Simulation summary

According to rVV10, trigonal Mo4SSe2Te5 (space group P3m1) has a calculated gap between filled and empty levels of 0.112 eV.
According to HSE, monoclinic Bi2ClS3ScSe (space group Cm) (remark: doubtful: it includes the strain energy of another functional's geometry) has an energy of mixing from ScBi2S4Cl and ScBi2Se4Cl in the C2/m structure of -2.746 meV/atom.
At the WC level, a neutral vacancy on the yttrium sublattice (VY) (site 2 of 3) in monoclinic Se3Y2 (space group C2/m) (supercell size: 30 atoms, chemical potential limit: Se-rich) (remark: doubtful: it includes the strain energy of another functional's geometry) shows a defect formation energy of 2.98 eV.
At the r2SCAN+SOC level, a (110)-oriented cubic RuTiV2 surface (space group F-43m) (10.6 Å slab) shows a surface energy of 2.61 J/m².
According to GGA-PBEsol, a (110) film of MgZr2Pt (about 12 Å thick, with In for the outermost Mg) has a work function of 4.01 eV.
According to RS-DDH, neutral oxygen at an interstitial site (O_i) in trigonal Cl6InSb (space group P312) (24-atom host supercell) has a calculated widest gap near the Fermi level of 4.579 eV and a calculated gap between filled and empty levels of 4.579 eV.
At the r²SCAN level, a neutral vacancy on the germanium sublattice (VGe) in orthorhombic Ge4Rh5Sr2 (space group Fmmm) (33-atom host supercell) shows a density of states within about 0.4 eV of the Fermi level of 0.364 states/eV per atom.
At the LAK level, aluminum at the indium position (AlIn) in cubic InPt4Sr (space group F-43m) (1/4 substitution) shows a density of states within about 0.4 eV of the Fermi level of 0.416 states/eV per atom.
According to SCAN+rVV10, the (110) surface of Bi3InTe6 (space group Cmc21) (9.6 Å film) has an ionization potential of 5.55 eV.
At the r²SCAN level, Se substituting for Sb (site 3 of 3) in Ga4AlSb5 (space group F222) (1 in 15) shows a lattice constant a of 3.186 Å, a lattice constant b of 7.647 Å, a lattice constant c of 38.44 Å, a mean distance from the doped site to its 6 nearest neighbours of 2.905 Å and a change in volume per atom of -0.203 %.
According to HSE, triclinic Ge3Mg4N8Sn (space group P1) has a volume of 12.2 Å³ per atom.
At the HSE level, a neutral O interstitial in PdPtGe (space group P4/nmm) (24-atom cell) shows a density of states within about 0.4 eV of the Fermi level of 0.164 states/eV per atom.
According to GGA-PBEsol, Au3Cu8 (space group C2/m) has an energy of formation of -0.04 eV per atom.
According to HSE12s, the (11-20) surface of In3Al2PSb4 (space group R3m) (6.6 Å film) has a calculated band gap of 0.77 eV.
According to r²SCAN, Ru2BC3 (space group Fmm2) has an energy of formation of 0.36 eV per atom.
At the GGA-PBEsol level, a (100)-oriented tetragonal Ga2Ti2Y surface (space group I4/mmm) (8.0 Å slab) shows a density of states within about 0.2 eV of the Fermi level of 1.092 states/eV per atom, a spin polarisation near the Fermi level of 11.73 % and a largest spin moment on one atom of 1.054 μB.
According to HSE, the (0001) surface of WCuAl (space group P3112) (8.5 Å film) has a density of states within about 0.2 eV of the Fermi level of 0.455 states/eV per atom.
According to r2SCAN+SOC, molybdenum at the antimony position (MoSb) (site 2 of 2) in tetragonal La8Sb5Te (space group I-4) (1/10 substitution) has a density of states within about 0.4 eV of the Fermi level of 0.827 states/eV per atom.
At the WC level, Rb2PdH4 (space group P42/mnm) shows a calculated band gap of 3.13 eV.
According to HSE12s, TaPd (space group P4/nmm) has a density of states within about 0.4 eV of the Fermi level of 0.426 states/eV per atom.
According to r2SCAN+D3(BJ), tetragonal SnTe2 (space group P42/nmc) has a shear modulus (Hill average) of 9.50 GPa, a Young's modulus (Hill average) of 25.21 GPa, an elastic constant C11 of 63.34 GPa, an elastic constant C12 of 9.58 GPa, an elastic constant C13 of 16.75 GPa and an elastic constant C33 of 24.10 GPa.
Experiment gives BiClO2Sr (Cmcm) a band gap of 3.5 eV (powder). At the GGA-PBEsol level, monoclinic BiClO2Sr (space group P21/m) shows a calculated smallest direct gap of 3.844 eV.
At the GGA-PBEsol level, arsenic at the silicon position (AsSi) in tetragonal HfRh4SiZn2 (space group P4/mmm) (1/4 substitution) shows a substitution energy of 1.42 eV.
At the r²SCAN level, yttrium at the Cm position (YCm) in cubic CmO2 (space group Fm-3m) (1/8 substitution) shows a substitution energy of -0.24 eV.